Simulation summary

Q: What does r²SCAN give for AlZn [#8]?
A: The electron-phonon coupling constant λ is 0.427 and the electron mean free path at 300 K is 16.82 nm.

Task: estimate the MACE-MPA-0 (machine-learned potential) result for Nb<sub>2</sub>Hf<sub>2</sub>GeSi [#99].
Answer: volume per atom 18 Å³ per atom

Q: What does PET-OMat-S (machine-learned potential) give for Sr<sub>2</sub>Se<sub>3</sub> [#109]?
A: The lowest q = 0 optical phonon frequency ν<sub>opt</sub> (minus sign if imaginary) is 24.80 cm-1.

Q: What does AM05 give for CrMoNi<sub>8</sub> [#83]?
A: The volume per atom is 11 Å³ per atom.

Task: estimate the GGA-PBEsol result for Ag3SO4F [P-43m].
Answer: K<sub>0</sub> 74 GPa

Q: What does PBEsol+D3 give for chalcopyrite CdSiAs<sub>2</sub> [#122]?
A: The volume per atom is 23 Å³ per atom.

Q: What does HISS give for VSb<sub>2</sub> [#140] (biaxially strained by -3% in the (110) plane, cell otherwise fixed)?
A: The computed band gap is 0.0 eV.

Q: What does GGA-PBEsol give for MnInSn [#107] (remark: without LO-TO splitting)?
A: The top zone-centre optical mode is 170 cm-1.

Task: estimate the r²SCAN+rVV10 result for Cr<sub>3</sub>N [#182] (-4.5% biaxial strain parallel to (0001)).
Answer: volume per atom 9 Å³ per atom

Q: What does HISS give for YClIBr [#5]?
A: The computed band gap is 4.8 eV.

Task: estimate the GGA-PBEsol result for BiPO<sub>4</sub> [#88].
Answer: K<sub>0</sub> 150 GPa
Measurements on BiPO4 (monazite-type monoclinic (phase II), P21/c) find a bulk modulus of 101 GPa (300 K, high-pressure powder XRD).

Q: What does HSE give for Mn2NiPt9 [P-3m1] (+2.4% biaxial strain in the (0001) plane) (remark: doubtful)?
A: The ΔE vs. the undeformed cell is 18.04 meV/atom and the average in-plane stress (tensile positive) is 7.686 GPa.

Q: What does r²SCAN give for Ag2HgGeTe4 [I-4] (-0.75% biaxial strain in the (001) plane)?
A: The lattice parameter a is 6.373 angstrom, the unit-cell edge length c is 12.68 angstrom, the crystallographic density D<sub>x</sub> is 6.445 g/cm³, the average nearest-neighbor distance is 2.690 angstrom, the d<sub>min</sub>(Ge–first shell) is 2.624 angstrom and the longest center-to-vertex distance in the Ge coordination polyhedron is 2.624 angstrom.

Q: What does PET-OMat-S (machine-learned potential) give for Cd5HgTe6 [P31m] (remark: without LO-TO splitting)?
A: The top zone-centre optical mode is 140 cm-1.

Q: What does PET-OMat-S (machine-learned potential) give for BeMg<sub>3</sub>S<sub>2</sub>Te<sub>2</sub> [#160]?
A: The lowest q = 0 optical phonon frequency ν<sub>opt</sub> (minus sign if imaginary) is 32.14 cm-1.

Q: What does HSE06+D3(BJ) give for Sn<sub>3</sub>TeSe<sub>8</sub> [#166] (remark: doubtful: the gap is so narrow that the bands may be crossed or inverted)?
A: The computed band gap is 0.1 eV.